Calculated properties

* KHCO3 [P21/c]: r2SCAN+rVV10 volume 12.1 Å³/atom [observed: volume = 12.78 Å³/atom (diffraction)]
* SrPH [Pnma]: HSE06 E_f -0.83 eV atom⁻¹
* Zr4MgN5 [I4/m]: r2SCAN+rVV10 E_f -1.90 eV atom⁻¹
* (001) CdAg2S2 surface [P2_1/c]: r2SCAN+rVV10 (remark: perhaps lowered by a distortion) surface energy per unit area 0.51 J m-2